Calculated properties

| Crystal | Space group | System | Functional | Result | lab value |
|---|---|---|---|---|---|
| tetragonal iron cobalt germanide (Fe2CoGe) | P4/mmm, tetragonal | +1% biaxial strain parallel to (100), zero out-of-plane strain | PET-OMat-S (machine-learned potential) | min. optical phonon freq. at Γ (imag. as negative) 142.7 cm-1 | - |
| monoclinic silver cadmium indium selenide (AgCd2InSe4) | Cm, monoclinic | - | PET-OMat-S (machine-learned potential) | min. optical phonon freq. at Γ (imag. as negative) 25.75 cm-1 | - |
| orthorhombic Hf-Mg compound HfMg5 | Cmmm, orthorhombic | - | HSE06 | min. optical phonon freq. at Γ (imag. as negative) 142.3 cm-1 | - |
| SrGa2B2N | I4/mmm | - | HSE06 | min. optical phonon freq. at Γ (imag. as negative) 104.3 cm-1 | - |
| tetragonal ordered BeS0.5Se0.5 | P-4m2, tetragonal | pressure: 4.5 GPa | PET-OMat-S+D3(BJ) (machine-learned potential) | min. optical phonon freq. at Γ (imag. as negative) 178.3 cm-1 | - |
| monoclinic LaNbO4 | - | (010) plane strained biaxially by +1% | PBEsol | min. optical phonon freq. at Γ (imag. as negative) 109.9 cm-1; orientationally averaged electronic relative permittivity ε_r,∞ 4.906; mean long-wavelength refractive index 2.215 | unstrained LaNbO4 (fergusonite, C2/c): refractive index 2.077 (single crystal, least principal value) |
| cubic W-Ir compound WIr3 | Pm-3m, cubic | - | HSE06 | min. optical phonon freq. at Γ (imag. as negative) 98.57 cm-1 | - |
| trigonal platinum cadmium boride (Pt2CdB) | P-3m1, trigonal | - | HSE06 | min. optical phonon freq. at Γ (imag. as negative) 66.54 cm-1 | - |
| tetragonal lanthanum ruthenium copper boride (LaRuCuB2) | I-4m2, tetragonal | - | HSE06 | min. optical phonon freq. at Γ (imag. as negative) 94.07 cm-1 | - |
| YMoN3 | Cmcm | - | SevenNet-l3i5 (machine-learned potential) | min. optical phonon freq. at Γ (imag. as negative) 83.11 cm-1 | - |
| In2GaAlAs3P | Cm | -2% biaxial strain in the (001) plane | HSE06 | min. optical phonon freq. at Γ (imag. as negative) 51.05 cm-1 | - |
| monoclinic gallium scandium indium nitride (GaScIn2N4) | Cm, monoclinic | (100) plane strained biaxially by -1% | r2SCAN | min. optical phonon freq. at Γ (imag. as negative) 110.7 cm-1 | - |
| cubic Mn-Fe-Al compound MnFe2Al | Fm-3m, cubic | keeping the MnFe2Ga lattice | PET-OMat-S (machine-learned potential) | min. optical phonon freq. at Γ (imag. as negative) 231.8 cm-1 | - |
| monoclinic Ba2Sr2AsSbI2 | P2/m, monoclinic | keeping the Ba2Sr2AsSbBr2 lattice | PBEsol | min. optical phonon freq. at Γ (imag. as negative) 36.55 cm-1 | - |
| NiAs-type NiSb | - | - | r2SCAN | min. optical phonon freq. at Γ (imag. as negative) 132.4 cm-1 | - |
| quaternary Heusler MnCoNiSn | - | (001) plane strained biaxially by -0.5% | HSE06 | min. optical phonon freq. at Γ (imag. as negative) 187.0 cm-1 | - |
| monoclinic Zn2SnTe2Se2 | P2, monoclinic | pressure: 6 GPa | PBEsol | min. optical phonon freq. at Γ (imag. as negative) 40.47 cm-1 | - |
| La4SnSe3 | I4/mmm | +1.6% uniaxial strain along [100] | MACE-MPA-0 (machine-learned potential) | min. optical phonon freq. at Γ (imag. as negative) 60.75 cm-1 | - |
| tetragonal copper silver chloride (Cu3AgCl4) | I-42m, tetragonal | (001) plane strained biaxially by +1.6% | MACE-MPA-0+D3(BJ) (machine-learned potential) | min. optical phonon freq. at Γ (imag. as negative) 19.85 cm-1 | - |
| CaScCu2Ga2 | P-3m1 | - | SevenNet-0 (machine-learned potential) | min. optical phonon freq. at Γ (imag. as negative) 77.34 cm-1 | - |
| rhombohedral calcium cadmium zinc telluride (CaCd2ZnTe4) | R3m, rhombohedral | - | PET-MAD-S 1.6 (machine-learned potential) | min. optical phonon freq. at Γ (imag. as negative) 16.52 cm-1 | - |
| orthorhombic In2GaBP4 | Pmm2, orthorhombic | - | r2SCAN | min. optical phonon freq. at Γ (imag. as negative) 70.37 cm-1; mean κ_lat (T = 300 K) 16.73 W/m-K; isotopically pure lattice thermal conductivity κ_pure at room temperature, averaged over x, y and z 16.94 W/m-K | - |
| trigonal hafnium tungsten oxide (HfW2O8) | P-3m1, trigonal | (0001) plane strained biaxially by -0.8% | HSE06+D3 | min. optical phonon freq. at Γ (imag. as negative) 38.88 cm-1 | - |
| Sn3Si11 | R3m | - | r2SCAN | min. optical phonon freq. at Γ (imag. as negative) 42.74 cm-1; mean κ_lat (T = 300 K) 44.44 W/m-K; phonon thermal conductivity κ_ph in the plane normal to c at room temperature 53.72 W/m-K; κ_L along the c axis at room temperature 25.87 W/m-K; isotopically pure lattice thermal conductivity κ_pure at room temperature, averaged over x, y and z 50.66 W/m-K | - |
| tetragonal barium manganese rhodium phosphide (BaMnRhP2) | I-4m2, tetragonal | - | HSE06 | min. optical phonon freq. at Γ (imag. as negative) 84.43 cm-1 | - |
| trigonal tin zinc telluride (SnZnTe2) | P3m1, trigonal | - | r²SCAN+rVV10 | min. optical phonon freq. at Γ (imag. as negative) 17.35 cm-1 | - |
| rock-salt PbSe | - | (110) plane strained biaxially by -2.4% | PET-OMAD-S (machine-learned potential) | min. optical phonon freq. at Γ (imag. as negative) 44.97 cm-1 | - |
| tetragonal Hf2Mo2CN3 | P4/mmm, tetragonal | - | PBEsol | min. optical phonon freq. at Γ (imag. as negative) -192.0 cm-1 | - |
| rhombohedral B4PAsSb2 | R3m, rhombohedral | - | N12 | min. optical phonon freq. at Γ (imag. as negative) 80.92 cm-1 | - |
| orthorhombic Mg-La compound MgLa2 | Cmcm, orthorhombic | +1% biaxial strain parallel to (001), zero out-of-plane strain | SevenNet-l3i5 (machine-learned potential) | min. optical phonon freq. at Γ (imag. as negative) 25.08 cm-1 | - |
| NiAs-type BaO | P63/mmc, hexagonal | (10-10) plane strained biaxially by +1% | PET-OMAD-S+D3(BJ) (machine-learned potential) | min. optical phonon freq. at Γ (imag. as negative) 83.96 cm-1; mean κ_lat (T = 300 K) 4.698 W/m-K; phonon thermal conductivity κ_ph in the plane normal to c at room temperature 4.070 W/m-K; κ_L along the c axis at room temperature 5.956 W/m-K; isotopically pure lattice thermal conductivity κ_pure at room temperature, averaged over x, y and z 4.709 W/m-K | unstrained BaO (Fm-3m): thermal conductivity 2.3 W/(m K) (300 K), thermal conductivity 3 W/(m K) (ceramic, 298 K) |
| cubic Hf-Pt-Ni-Zn compound HfPtNiZn | F-43m, cubic | +2% biaxial strain parallel to (111), zero out-of-plane strain | HSE06 | min. optical phonon freq. at Γ (imag. as negative) 79.78 cm-1 | - |